DFT results

- GaGe3Ti2 (Amm2): GGA-PBEsol (remark: without LO-TO splitting) top zone-centre optical mode 299 cm⁻¹
- Ni2PtSi4 (R-3m): GGA-PBEsol (remark: without LO-TO splitting) top zone-centre optical mode 383 cm⁻¹
- In2SSe2 (I41md): GGA-PBEsol (remark: without LO-TO splitting) top zone-centre optical mode 338 cm⁻¹
- carbon disulphide (R-3c), at a pressure of 8 GPa: LDA (remark: without LO-TO splitting) top zone-centre optical mode 1578 cm⁻¹; vs observed: CS2 (Cmce) at ambient pressure: highest zone-centre phonon = 1530 cm⁻¹ (ATR infrared)
- Al3CN2Zr6 (C2/m): PET-OMAD-S (machine-learned potential) (remark: without LO-TO splitting) top zone-centre optical mode 608 cm⁻¹
- LaNiO4 (P-1): PET-OMat-S (machine-learned potential) (remark: without LO-TO splitting) top zone-centre optical mode 816 cm⁻¹
- LiBaSF (P4/nmm): PET-MAD-S 1.6 (machine-learned potential) (remark: without LO-TO splitting) top zone-centre optical mode 444 cm⁻¹
- Ti2Li (I4/mmm): GGA-PBEsol (remark: without LO-TO splitting) top zone-centre optical mode 318 cm⁻¹
- In2SbTe6Y (Pm): r2SCAN+rVV10 (remark: without LO-TO splitting) top zone-centre optical mode 184 cm⁻¹
- Co2GeZn2 (P-3m1), uniaxial strain ∥ [11-20]: -1.6%: GGA-PBEsol (remark: without LO-TO splitting) top zone-centre optical mode 307 cm⁻¹
- C3HfN3Nb5 (P3m1): GGA-PBEsol (remark: without LO-TO splitting) top zone-centre optical mode 741 cm⁻¹
- AuCsO8Se2 (P-1): r²SCAN (remark: without LO-TO splitting) top zone-centre optical mode 968 cm⁻¹
- Al4AuCa2Pt5 (Cmmm), uniaxial strain ∥ [001]: -0.75%: CHGNet 0.3.0 (machine-learned potential) (remark: without LO-TO splitting) top zone-centre optical mode 330 cm⁻¹
- BHS (P21/m), with the lattice vectors of BSF: HSE06+D3 (remark: without LO-TO splitting) top zone-centre optical mode 2644 cm⁻¹
- YNiGa (P63/mmc): r²SCAN (remark: without LO-TO splitting) top zone-centre optical mode 225 cm⁻¹
- α-Sn (Fd-3m): GGA-PBEsol (remark: without LO-TO splitting) top zone-centre optical mode 182 cm⁻¹; vs observed: Sn (diamond cubic (alpha-Sn), Fd-3m): highest zone-centre phonon = 198 cm⁻¹ (film, 300 K, Raman spectroscopy)